CaSb10O10S6 (C2/c): calculated and measured properties

### Volume
| source | value | notes |
|---|---|---|
| HSE06 hybrid DFT | 20.81 Å³/atom | calculated |
| r2SCAN meta-GGA | 20.6 Å³/atom | calculated |
| lab | 19.86 Å³/atom | diffraction |

### Density
| source | value | notes |
|---|---|---|
| r2SCAN meta-GGA | 4.81 g/cm³ | calculated |
| HSE06 hybrid DFT | 4.76 g/cm³ | calculated |
| lab | 4.8 g/cm³ | sarabauite, directly measured, natural mineral |
| lab | 4.99 g/cm³ | sarabauite, X-ray density from cell |